DFT results

PBE+rVV10L+U predicts that shandite Sn2Co3S2 has a net moment of 0.43 μB per atom. As measured, it has a saturation moment per atom of 0.1412 μB (single crystal, 50 K, saturation magnetisation from M-H loop).
PET-OMat-S+D3(BJ) (machine-learned potential) gives orthorhombic lithium manganese dioxide (space group Pmmn) ((010) in-plane biaxial strain of +1%) an energy relative to the unstrained cell of 1.570 meV/atom and a mean in-plane stress, positive in tension of 2.582 GPa.
HSE06@PBE predicts that orthorhombic NbTaNa2O6 (space group Amm2) ([010] axis strained uniaxially by +0.8%) has a calculated smallest direct gap of 4.422 eV.
r2SCAN+rVV10 predicts that trigonal AlGa2As2Sb (space group P3m1) has a shear modulus (Hill average) of 39.21 GPa, a Young's modulus (Hill average) of 98.44 GPa, an elastic constant C11 of 123.2 GPa, an elastic constant C12 of 41.42 GPa, an elastic constant C13 of 32.74 GPa and an elastic constant C33 of 144.1 GPa.